{"formula": "Na2Li2OSe", "sg": "R-3m, #166", "xc": "MACE-MPA-0 (machine-learned potential)", "elastic constant C11 [GPa]": 22.75, "elastic constant C12 [GPa]": 44.16, "elastic constant C13 [GPa]": 23.30, "elastic constant C33 [GPa]": 66.56, "elastic constant C44 [GPa]": 22.69}
{"formula": "CoZnO2", "sg": "P3m1, #156", "xc": "LDA", "largest spin moment on one atom [μB]": 2.401}
{"formula": "ordered AlAs0.5Sb0.5", "sg": "P-4m2, #115", "case": "ε_[100] = -3%, uniaxial", "xc": "LDA", "volume [Å³ per atom]": 24.8}
{"formula": "K2SnO3", "sg": "Pnma, #62", "case": "+1.5% isotropic strain within the (100) plane", "xc": "MACE-MPA-0 (machine-learned potential)", "energy relative to the unstrained cell [meV/atom]": 2.277, "mean in-plane stress, positive in tension [GPa]": 1.267}
{"formula": "RuMo2Si6", "sg": "P-3m1, #164", "xc": "GGA-PBEsol", "formation energy [eV per atom]": -0.16}
{"formula": "HfZrO4", "sg": "Cmmm", "xc": "GW (G0W0@LDA)", "calculated band gap [eV]": 5.44}
{"formula": "CuPt-ordered In0.5Ga0.5As", "xc": "GGA-PBE", "energy relative to the Cm structure [meV/atom]": 1.95}
{"formula": "Ba3Ti3O8", "sg": "C2/m, #12", "case": "ε_[100] = +1%, uniaxial", "xc": "PET-OMat-S (machine-learned potential)", "volume [Å³ per atom]": 14.5}
{"formula": "Sr2PH", "sg": "P3m1, #156", "xc": "vdW-DF-cx", "formation energy [eV per atom]": -0.91}
{"formula": "GaB3N2As2", "sg": "Pmm2", "xc": "rVV10", "density [g/cm³]": 3.957, "mean distance to the nearest neighbour [Å]": 1.646, "lattice constant a [Å]": 3.184, "lattice constant b [Å]": 6.661, "lattice constant c [Å]": 5.540, "mean distance from the As site to its first shell of neighbours [Å]": 1.989}
{"formula": "La2S2Te", "sg": "I4/mmm, #139", "case": "under an applied pressure of 2 GPa", "xc": "GGA-PBEsol", "lattice constant a [Å]": 4.472, "lattice constant c [Å]": 13.84, "density [g/cm³]": 5.633, "mean distance to the nearest neighbour [Å]": 2.920, "shortest distance from S to its first shell of neighbours [Å]": 2.729, "longest distance from S to its first shell of neighbours [Å]": 2.729}
{"formula": "cubic Laves phase ZrNi2", "case": "under an applied pressure of 6 GPa", "xc": "GGA-PBEsol", "lattice constant a [Å]": 6.802, "density [g/cm³]": 8.805, "mean distance to the nearest neighbour [Å]": 2.543, "shortest distance from Zr to its first shell of neighbours [Å]": 2.820, "longest distance from Zr to its first shell of neighbours [Å]": 2.945, "change in volume [%]": -3.075, "measured": "ZrNi2 (Fd-3m) at ambient pressure: a = 6.902 Å (polycrystal, powder XRD)"}
{"formula": "Ti5Ge3", "sg": "P63/mcm", "case": "-3% uniaxial strain along [0001]", "xc": "GGA-PBEsol", "mean transverse strain [%]": 0.425}
{"formula": "TiSTe", "sg": "P-6m2", "xc": "PBE+D3(BJ)", "formation energy [eV per atom]": -0.90}
{"formula": "Ga5P2As3", "sg": "Imm2", "case": "+2% uniaxial strain along [010], other dimensions held", "xc": "PBEsol+D3", "calculated band gap [eV]": 0.77, "measured": "unstrained GaAs0.6P0.4 (alloy, F-43m): band gap = 1.91 eV (300 K)"}
{"formula": "Cd4SSeTe2", "sg": "P3m1", "xc": "HSE06@PBE", "calculated band gap [eV]": 0.81}